| Formula | Space group | Theory | Result | measured |
|---|---|---|---|---|
| tetragonal Nb2Ru5GaB2 | P4/mbm, tetragonal | DFT (r2SCAN) | interband ε2 (3 eV) 25; interband ε2 (5 eV) 14 | - |
| monoclinic Sr2Ca3LaTe6 | C2/m, monoclinic | r²SCAN+rVV10 | states at the Fermi level 0.25 per eV per atom | - |
| tetragonal WPd6Al | P4/mmm, tetragonal | DFT (r2SCAN) | states at the Fermi level 0.53 per eV per atom | - |
| tetragonal SrS3 | P-421m, tetragonal | r²SCAN shifted to the HSE06 gap | refractive index at 589 nm (across c) 2.61; refractive index at 589 nm (along c) 2.41 | - |
| monoclinic CaFeSiO5 | C2/c, monoclinic | r²SCAN+U | electron mass (at 3° from [10−1]) 1.1 m_e; electron mass (along [101]) 1.3 m_e; electron mass (along b) 18 m_e | - |
| LaPd2ZnGa | I-4m2 | DFT (r2SCAN) | mean Bader charge (La) 1.62 e; mean Bader charge (Pd) -1.00 e; mean Bader charge (Zn) 0.19 e; mean Bader charge (Ga) 0.19 e | - |
| monoclinic Zr2Ru3Si4 | C2/c, monoclinic | DFT (r2SCAN) | plasma frequency 1.22 eV; rms Fermi velocity 1.68 ×10⁵ m/s; resistivity times mean free path 58.2 ×10⁻¹⁶ Ω m²; lowest plasma frequency 1.02 eV; highest plasma frequency 1.53 eV; resistivity times mean free path along best axis 39.9 ×10⁻¹⁶ Ω m² | - |
| strontium-intercalated graphite (SrC6) | - | DFT (r2SCAN) | states at the Fermi level 0.23 per eV per atom | - |
| YbAuSb | P63mc | DFT (r2SCAN) | formation energy -0.91 eV/atom | - |
| Ge7Si9 | Pm | DFT (r2SCAN) | electron density of states mass 0.74 m_e; effective density of conduction states at 300 K 1.6e+19 per cm³; distance to the next conduction band 0.06 eV; hole mass 0.27 m_e; hole density of states mass 0.52 m_e; effective density of valence states at 300 K 9.5e+18 per cm³ | - |
| rhombohedral Ba3LaTa3O12 | R3m, rhombohedral | r²SCAN shifted to the HSE06 gap | refractive index at long wavelengths 2.11; electronic permittivity 4.46; refractive index at 589 nm 2.16; birefringence at long wavelengths 0.055; birefringence at 589 nm 0.058; Abbe number 32 | Ba3LaTa3O12 (phase not stated): refractive index 2.161 (at 589 nm, middle principal value) |
| BaCa3F8 | Pm-3m | r²SCAN shifted to the HSE06 gap | onset of direct absorption at 10 per μm 9.73 eV; direct absorption at 589 nm 0.00 per μm; efficiency of an ideal solar cell 0.5 μm thick by direct absorption 0.0 % | - |
| ilmenite-type MgSnO3 | - | hybrid DFT (HSE06) | theoretical least direct gap 4.73 eV; theoretical band gap with spin-orbit coupling 4.51 eV; theoretical least direct gap with spin-orbit coupling 4.72 eV | MgSnO3 (phase not stated): optical gap 3.38 eV (film, direct allowed, spray-deposited from 1:1 Mg:Sn solution, annealed at 500 C, Tauc plot) |
| monoclinic GdNiO2 | C2/m, monoclinic | r²SCAN+U | elastic constant (C46) -6.8 GPa | - |
| Ag2BiAsTe4 | P2/m | r²SCAN+rVV10 | states at the Fermi level per eV per atom of its element (Ag 4d) 0.056; states at the Fermi level per eV per atom of its element (Bi 6s) 0.061; states at the Fermi level per eV per atom of its element (Bi 6p) 0.045; states at the Fermi level per eV per atom of its element (As 4s) 0.026; states at the Fermi level per eV per atom of its element (As 4p) 0.16; states at the Fermi level per eV per atom of its element (Te 5s) 0.007 | - |
| orthorhombic CaPd2SbH | Cmcm, orthorhombic | DFT (r2SCAN) | mean Bader basin volume (Ca) 14.3 Å³; mean Bader basin volume (Pd) 21.9 Å³; mean Bader basin volume (Sb) 23.0 Å³; mean Bader basin volume (H) 6.5 Å³ | - |
| AlSCl | C2/m | r²SCAN+rVV10 | distance to the next valence band 0.25 eV | - |
| tetragonal Sr2Pd3InSn4 | P-4m2, tetragonal | DFT (r2SCAN) | colour CIELAB (L*) 76; colour CIELAB (a*) 3; colour CIELAB (b*) 5; colour CIELAB (C*) 6 | - |
| monoclinic Cs2HgI4 | P21/m, monoclinic | r²SCAN+rVV10 | volume 47.2 Å³/atom | Cs2HgI4 (P21): volume 50.80 Å³/atom (diffraction) |
| monoclinic Sr2CePuN4 | P2/m, monoclinic | r²SCAN shifted to the HSE06 gap | theoretical onset above band gap 0.05 eV; onset of direct absorption at 10 per μm 1.78 eV; direct absorption at 589 nm 22 per μm; efficiency of an ideal solar cell 0.5 μm thick by direct absorption 31.6 % | - |
| hexagonal Ba3In2Al3 | P63/mmc, hexagonal | DFT (r2SCAN) | mean interband ε2 from 800 to 2500 nm 29 | - |
| trigonal LiCr2TiSe6 | P-3m1, trigonal | r²SCAN+rVV10 | field gradient Vzz (Li) -0.02 ×10²¹ V/m²; field gradient Vzz (Cr) -0.13 ×10²¹ V/m²; field gradient's asymmetry (Cr) 0.00; quadrupole coupling size (Cr) 0.486 MHz; highest NQR line (Cr) 0.243 MHz; field gradient Vzz (Ti) -1.71 ×10²¹ V/m² | - |
| hexagonal SmPdPb | P-62m, hexagonal | DFT (r2SCAN) | electrons per atom (filled shells, Sm 5d) 2.1; band centre from the Fermi level (filled shells, Sm 5d) -2.30 eV; electrons per atom (filled shells, Pd 4d) 9.3; band centre from the Fermi level (filled shells, Pd 4d) -3.35 eV; electrons per atom (filled shells, Pb 6s) 1.5; band centre from the Fermi level (filled shells, Pb 6s) -9.07 eV | - |
| TlGaP2S7 | C2 | DFT (r2SCAN) | volume 24.0 Å³/atom | - |
| monoclinic C20H18O2 | P21/c, monoclinic | r²SCAN+rVV10 | field gradient Vzz (O) 17.5 ×10²¹ V/m²; field gradient's asymmetry (O) 0.72; quadrupole coupling size (O) 10.9 MHz; highest NQR line (O) 3.01 MHz | - |
| Sc3CoRh2 | P4/mmm | DFT (r2SCAN) | resistivity times mean free path along worst axis 20.7 ×10⁻¹⁶ Ω m²; spin polarisation of current 14 % | - |
| D03 YMg3 | - | DFT (r2SCAN) | unscreened plasma energy of free electrons 4.67 eV; lowest plasmon 11.26 eV; plasmonic quality −ε1/ε2 at 633 nm 0.13; sunlight absorbed by an opaque piece 39 %; daylight through a 10 nm film 24 %; mean interband ε2 from 800 to 2500 nm 27 | - |
| C8H11N3O4 | P21 | r²SCAN+rVV10 | bulk modulus 23 GPa | - |
| RaCe2MnS5 | I4/mcm | DFT (r2SCAN) | mean Bader basin volume (Ra) 29.5 Å³; mean Bader basin volume (Ce) 19.8 Å³; mean Bader basin volume (Mn) 13.1 Å³; mean Bader basin volume (S) 27.8 Å³ | - |
| monoclinic CuZnP2O7 | P21/c, monoclinic | DFT (r2SCAN) | mean electron effective mass 13.00 m_e | - |
| 1T-ZrS2 | P-3m1, trigonal | r²SCAN with spin–orbit coupling | valence spin splitting 0.00 meV; valence spin splitting coefficient α 0.00 eV Å; conduction spin splitting 0.00 meV; conduction spin splitting coefficient α 0.00 eV Å | - |
| BaCuCm2O5 | P4/mbm | DFT (r2SCAN) | net moment 0.00 μB per formula unit | - |